Calculated properties

compound; symmetry; case; theory; remark; result; measured
SnSi4Ge2C; Pm; -; DFT (r2SCAN); -; cell volume per atom 19.5 Å³ per atom; -
PbZn3SSe3; P3m1, trigonal; -; MACE-MPA-0 (machine-learned potential); without LO-TO splitting; maximum zone-center phonon frequency (no LO-TO splitting) 253 cm⁻¹; -
W2RhC; P63/mmc, hexagonal; -; DFT (PBEsol); -; cell volume per atom 12.8 Å³ per atom; -
Mo2NiSi2; P4/mbm, tetragonal; -; DFT (r2SCAN); -; DOS within ~0.2 eV of EF 0.534 states/eV per atom; -
HfPt2Se5Te; P3m1; -0.8% biaxial strain in the (0001) plane; rVV10; -; computed band gap 0.00 eV; -
Li2AgBiI6; R3, rhombohedral; -; DFT (r2SCAN); -; formation energy -0.95 eV atom⁻¹; -
Ga3AlPAs3; Amm2; +1.5% biaxial strain in the (001) plane, other dimensions held; PET-OMAD-S+D3(BJ) (machine-learned potential); without LO-TO splitting; maximum zone-center phonon frequency (no LO-TO splitting) 366 cm⁻¹; -
LiBaP; Cmcm; -; DFT (PBEsol); doubtful: differences from other cells or methods may come from unequal k-meshes, smearings or other settings; "average linear thermal expansion coefficient at room temperature 13.82 10⁻⁶/K; Grüneisen coefficient at a temperature of 300 K 1.159"; -
CaHfN2; P4/nmm, tetragonal; -; DFT (r2SCAN); -; formation energy -1.62 eV atom⁻¹; -
PbSnSSe; R-3m, rhombohedral; -2% equibiaxial strain in (0001); DFT (r2SCAN); -; lowest zone-center optical phonon frequency (negative if imaginary) -41.78 cm⁻¹; -
Ni2Si (dinickel silicide); Fm-3m, cubic; at the lattice parameters of Ir2Si; DFT (PBEsol); -; "DOS within ~0.2 eV of EF 0.810 states/eV per atom; average electron speed at the Fermi level 3.992 10⁵ m/s; maximum local spin moment 0.000 μ_B"; -
Mn4Fe3Ni; Fmm2, orthorhombic; -; DFT (r2SCAN); -; "longitudinal wave speed cL in a polycrystal 7.598 km/s; vt (polycrystal) 4.242 km/s; Debye temperature from elastic constants 649.0 K"; -
ScNbAs; P4/nmm, tetragonal; -; DFT (PBEsol); -; B0 134 GPa; -
scheelite-type calcium molybdate; -; -; optB86b-vdW; -; computed band gap 3.41 eV; band gap = 4.5 eV (tetragonal scheelite, single crystal, optical absorption)
ZrIr2Co; C2/m, monoclinic; -; PBEsol+DMFT; -; computed band gap 0.00 eV; -
Sc3Pt2; P-3m1; -; rSCAN; -; cell volume per atom 20.3 Å³ per atom; -
InGa3Te10; Cm, monoclinic; -; r²SCAN+D3(BJ); -; formation energy -0.28 eV atom⁻¹; -
Pd2AuIn; P4/mmm, tetragonal; -; AM05; -; formation energy -0.45 eV atom⁻¹; -
RbCsHg2As2; P-3m1; -; DFT (r2SCAN); -; "crystallographic density Dx 6.305 g/cm^3; mean nearest-neighbour distance 3.044 angstrom; unit cell dimension a 4.594 angstrom; lattice constant c 11.09 angstrom; Hg-site bond length averaged over the 3 nearest neighbours 2.652 angstrom"; -
KNaSrSn; F-43m, cubic; at the lattice parameters of KNaCaSn; hybrid DFT (HSE06); -; computed direct gap Eg,dir 1.549 eV; -
MgSnGe2O6; R3, rhombohedral; -; MACE-MPA-0 (machine-learned potential); doubtful: it includes the strain energy of another functional's geometry; formation energy -1.86 eV atom⁻¹; -
In3AlN2SbP; Cm, monoclinic; -; DFT (LDA); -; DOS within ~0.2 eV of EF 0.122 states/eV per atom; -
Sn3S5Se; P31m; -; HSE06+D3(BJ); without LO-TO splitting; maximum zone-center phonon frequency (no LO-TO splitting) 346 cm⁻¹; -
KNa2CaH5; Immm, orthorhombic; -; AM05; -; formation energy -0.20 eV atom⁻¹; -
AuAgAl2; P4/mmm, tetragonal; -; DFT (PBEsol); -; "DOS within ~0.2 eV of EF 0.276 states/eV per atom; c11 116.2 GPa; c12 107.5 GPa; c13 102.2 GPa; c33 202.9 GPa; c44 47.28 GPa"; -
Au; Fm-3m; +3% uniaxial strain along [001], other dimensions held; r²SCAN+SOC; -; "resistivity–mean free path product in the basal plane 8.670 10⁻¹⁶ Ω m²; out-of-plane (c-axis) ρλ product 8.582 10⁻¹⁶ Ω m²; strain energy per atom 7.077 meV atom⁻¹; uniaxial stress (tension positive) 4.657 GPa"; -
Ti2WAl3; Cmmm, orthorhombic; -; PET-MAD-S 1.6 (machine-learned potential); without LO-TO splitting; maximum zone-center phonon frequency (no LO-TO splitting) 339 cm⁻¹; -
SrCaBr4; Cmmm, orthorhombic; -; DFT (LDA); -; hole eff. mass (directional harmonic avg.) 1.667 m₀; -
TiSi3C4; Amm2, orthorhombic; -; hybrid DFT (HSE06); -; computed direct gap Eg,dir 2.576 eV; -
Ga3AlSbAs3; Pm, monoclinic; -; DFT (PBEsol); -; cell volume per atom 24.1 Å³ per atom; -
tetragonal scheelite bismuth vanadate; -; -; r²SCAN+D3(BJ); -; "lowest zone-center optical phonon frequency (negative if imaginary) 63.67 cm⁻¹; relative permittivity εr (electronic contribution, averaged over directions) 6.500; zero-frequency electronic refractive index (directional average) 2.550; ne − no -0.202"; BiVO4 (phase not stated): refractive index = 2.45 (single crystal, at 670 nm, mean refractive index)
Ag2ZnF4; I-4, tetragonal; -; HISS+SOC; -; effective mass of electrons 0.62 m₀; -